Simulation summary

| Compound | Symmetry | Case | Functional | Remark | Result | experiment |
|---|---|---|---|---|---|---|
| FeTlO3 | R-3 | - | PBEsol | not the ground state | mean atomic volume 14 Å³/atom | FeTlO3 (Pnma): volume 11.28 Å³/atom (diffraction) |
| Ba3SrTa2O9 | No. 164 | S_O defect (6-fold site), on 1 of 27 sublattice sites | HSE06 | - | calculated widest gap in the density of states around EF 4.578 eV; calculated energy gap between occupied and unoccupied states 4.578 eV | - |
| YZrGe | - | (100)-oriented slab, slab thickness of about 8 Å, indexed in the ordered cell, Y atoms nearest the surface replaced with La | HSE06 | - | work function Φ 3.1 eV | - |
| (110) Sc2PdAg surface | No. 123 | slab thickness = 11.7 Å | LDA | - | work function Φ 3.8 eV | - |
| SrNiCu2 | No. 166 | - | PBEsol | - | lowest ω_opt(Γ) (< 0 if imaginary) 69.61 1/cm | - |
| (100) KCd2F5 surface | No. 71 | slab thickness = 5.2 Å | HSE06 | - | surface energy σ 0.5 J m⁻² | - |
| ZnIn2TiO6 | No. 146 | - | DD-RSH-CAM | - | calculated widest gap in the density of states around EF 5.169 eV; calculated energy gap between occupied and unoccupied states 5.169 eV | - |
| CoNi2Cu | P4/mmm | (110) surface, 7.0 Å film | HSE06 | doubtful: it includes the strain energy of another functional's geometry | surface energy σ 1.5 J m⁻² | - |
| (0001) Ag3CuIn3 surface | No. 194 | slab thickness = 11.2 Å | r²SCAN | - | work function Φ 4.3 eV | - |
| ScTiNi4Al2 | No. 123 | Zr_Ti defect, on 1 of 4 sublattice sites | HSE06 | - | electronic density of states near the Fermi level (within about 0.4 eV) 0.453 states/eV per atom | - |
| (001) LaO3 surface | No. 63 | slab thickness = 6.2 Å | PET-MAD-S 1.6 (machine-learned potential) | - | surface energy σ 0.8 J m⁻² | - |
| (110) PtNi8 surface | No. 139 | slab thickness = 10.6 Å | r²SCAN | - | surface energy σ 2.6 J m⁻² | - |
| NaInSb | P1 | As substituting for Sb (8-fold site), 1 in 12 | HSE06 | - | substitution energy -0.2 eV | - |
| iron trigallide | No. 136 | Bi_Ga defect (3-fold site), on 1 of 24 sublattice sites | HSE06 | - | calculated widest gap in the density of states around EF 0.572 eV; calculated energy gap between occupied and unoccupied states 0.572 eV | - |
| Ca3AuAl3Ge2 | No. 157 | V_Al⁰ defect, 27-atom supercell | HSEsol | - | electronic density of states near the Fermi level (within about 0.4 eV) 0.212 states/eV per atom | - |
| K2CuP | No. 63 | Ag_Cu defect, on 1 of 8 sublattice sites | PET-OMat-S (machine-learned potential) | - | substitution energy 0.0 eV | - |
| arsenic tritelluride | No. 2 | P_Te defect (6-fold site), on 1 of 21 sublattice sites | HSE06+D3(BJ) | - | calculated widest gap in the density of states around EF 0.585 eV; calculated energy gap between occupied and unoccupied states 0.000 eV | undoped As2Te3 (monoclinic, C2/m): band gap 1.0 eV (0 K) |
| tetragonal germania | - | Rh_Ge defect, on 1 of 16 sublattice sites | HSE06 | - | calculated energy gap between occupied and unoccupied states 1.862 eV; total spin moment per cell 1 μB; highest spin magnetic moment among all atomic sites 0.615 μB | - |
| (010) TiNbAl6 surface | No. 12 | slab thickness = 9.5 Å | WC | - | electronic density of states near the Fermi level (within about 0.2 eV) 0.596 states/eV per atom | - |
| Zr2W2C3 | R-3m | - | PBEsol | - | mean atomic volume 12 Å³/atom | - |
| (010) Sc3As2 surface | No. 62 | slab thickness = 5.8 Å | r2SCAN+D3(BJ) | - | work function Φ 3.6 eV | - |
| Sr4In2Ga | - | (10-11)-oriented slab, slab thickness of about 14 Å, indexed in the ordered cell, Sr atoms nearest the surface replaced with Ba | PBEsol | - | electronic density of states near the Fermi level (within about 0.2 eV) 0.983 states/eV per atom | - |
| Ba3FeTa2O9 | No. 164 | - | PBEsol | - | lattice parameter along the a axis 5.739 Å; c lattice constant 7.057 Å; ρ 8.034 g/cm3; average nearest-neighbor distance 2.159 Å; average distance d_avg from Ta to the 6 nearest atoms 2.003 Å | - |
| Mo4C3 | R3m | (11-20) surface, 4.5 Å film | r²SCAN | - | calculated VBM–CBM gap 0.0 eV | - |